Simulation summary

crystal, space group, system, observed, theory, remark, result
β-calcium nitride, -, "point defect Tb_Ca, in the growth that favours it most", -, r2SCAN with HSE06 band edges, further charges may be stable, formation energy ΔE_f with the Fermi level at the center of the bandgap -0.08 eV
tetragonal Cu2Bi2O2TeS, No. 99, "(102) face, Cu termination above O and S, from the bulk band edges", -, HSE06 hybrid DFT, -, ionization energy 4.56 eV
rhombohedral AlLiK2F6, No. 166, "(11-20) face, 2 F termination above K2LiAlF2, from the bulk band edges", -, HSE06 hybrid DFT, -, ionization energy 10.06 eV
monoclinic Al4Y2Sr6O15, No. 5, self-trapped hole (STH), -, r2SCAN meta-GGA, -, trapping energy 1.05 eV; energy level above the valence band maximum 2.40 eV; lattice distortion energy 1.35 eV
chalcopyrite ZnGeP2, I-42d, Ge on Zn's site, -, DD-RSH-CAM, -, (2+/1+) charge transition level above the VBM 1.20 eV; (2+/1+) charge transition level below the CBM 0.70 eV; (1+/0) charge transition level above the VBM 1.45 eV; (1+/0) charge transition level below the CBM 0.45 eV
sphene (calcium titanium silicate), No. 15, point defect V_Si, -, r2SCAN with HSE06 band edges, further charges may be stable, number of unpaired electrons in the +4 charge state 2; number of unpaired electrons in the +2 charge state 0.00; number of unpaired electrons in the +1 charge state 1; number of unpaired electrons in the -2 charge state 0.00; number of unpaired electrons in the -4 charge state 0.00
monoclinic CuBiSrSe3, No. 11, "Bi_Sr–Sr_Bi double antisite, charge: 0", -, r2SCAN+rVV10, -, energy required to interchange two atoms on nearby lattice sites 0.56 eV
triclinic Ti2HfCaO7, No. 2, "point defect Li_Ca, site 2i at 0.0 0.25 0.01, in the growth that favours it most", -, r2SCAN with HSE06 band edges, -, formation energy ΔE_f with the Fermi level at the center of the bandgap 0.69 eV
orthorhombic AlGa2N3, No. 44, "(132) face, AlGa2N3 termination above AlGa2N3, from the bulk band edges", -, r2SCAN meta-GGA, -, EA 3.21 eV
Ca3In2Si3O12, Ia-3d, "La on Ca's site, in the growth that favours it most", -, r2SCAN with HSE06 band edges, further charges may be stable, formation energy ΔE_f with the Fermi level at the center of the bandgap -0.25 eV
Cd0.25Zn0.75S, No. 186, randomly mixed alloy, "Cd0.25Zn0.75S (alloy, P63mc): band gap 3.2 eV (film, optical absorption)", HSE06 hybrid DFT, -, calculated E_gap with SO coupling 3.03 eV; calculated band gap bowing parameter 0.74 eV
trigonal Pd2YBaAs2, No. 164, "(01-12) face, Pd termination above As", -, r2SCAN meta-GGA, -, "shift of the outer Pd atoms toward the vacuum, relative to the slab midplane 0.01 angstrom"
ScMgPt2Ga4, Amm2, "(102) surface, ending in half a plane of Mg over Ga", -, r2SCAN meta-GGA, -, vacuum work function 4.25 eV
monoclinic WLu2O6, No. 13, "(013) face, a half-occupied layer of O termination above O, from the bulk band edges", -, HSE06 hybrid DFT, -, ionization energy 7.97 eV
C4H8Cl2NpO3, C2/c, "(110) surface, ending in H (out of HC) over H, C, half a plane of H, half a plane of C, half a plane of H, C, O, C (out of HC) and O", -, r2SCAN+rVV10, -, γ_surf 0.14 J m⁻²
diamond cubic silicon, -, Te_Si–Te_Si, -, HSE06 hybrid DFT, shallow levels aren't counted, highest thermodynamically stable charge state 2 e; min. stable charge state 0 e
monoclinic Zr6C3N2, No. 12, "(001) face, 3 Zr termination above 3 C", -, r2SCAN meta-GGA, -, vacuum work function 4.52 eV
Sn4Se3S, Pm, "(10-1) surface, ending in Sn over Se and S, from the bulk band edges", -, r2SCAN+rVV10, -, ionization energy 4.96 eV
Fe0.25La0.75Pd3, No. 221, randomly mixed alloy, -, r2SCAN meta-GGA, -, mean magnitude of m_s(Fe) inside atomic spheres 3.69 μB; mean magnitude of m_s(Pd) inside atomic spheres 0.06 μB
Y0.5Sc0.5VO4, I41/a, random alloy, -, r2SCAN meta-GGA, -, volume 11.1 A^3/atom
mullite-type Al4Bi2O9, -, "point defect Er_Bi, in the growth that favours it most", -, r2SCAN with HSE06 band edges, -, formation energy ΔE_f with the Fermi level at the center of the bandgap 1.31 eV
trigonal ordered Ga0.5Al0.5N, No. 156, point defect V_Ga, -, r2SCAN with HSE06 band edges, -, no-phonon line energy for electron trapping by the defect in charge state 0 2.43 eV; reorganization energy for electron capture by the q = 0 defect 0.52 eV; mean phonon energy ħω for electron capture at q = 0 60 meV; lower limit of the Huang-Rhys parameter for electron capture at q = 0 8.7; classical CC-diagram barrier to nonradiative electron trapping by a defect of charge 0 1.73 eV; peak photon energy emitted if electron capture by the 0 charge state is radiative 1.90 eV
wurtzite aluminum nitride, -, "migration of the Fe interstitial, +2 charge state", -, RPA+ on HSE06's orbitals, "At the highest saddle the closed shell isn't the lowest electronic state; If the spin changes on the way, to 4 unpaired electrons, the barrier in r2SCAN could be as low as 1.30 eV; In HSE06 the form with 4 unpaired electrons is 0.10 eV lower, and its own barrier is 1.11 eV; If the spin changes on the way, to 2 unpaired electrons, the barrier in r2SCAN in the smaller cell could be as low as 1.97 eV; In earlier runs, with structures that HSE06 relaxed itself, its barrier was 3.36 eV, so r2SCAN's may not suit this or the later methods; this method missed its lab check", E_m in the (0 0 1) plane 3.50 eV
Zn5Se4S, R3m, "Se on Zn's site, site 3a at 0 0 0.6", -, HSE06 hybrid DFT, -, (2+/1+) charge transition level above the VBM 0.17 eV; (2+/1+) charge transition level below the CBM 2.28 eV; (1+/0) charge transition level above the VBM 0.55 eV; (1+/0) charge transition level below the CBM 1.90 eV; (0/2-) charge transition level above the VBM 1.88 eV; (0/2-) charge transition level below the CBM 0.57 eV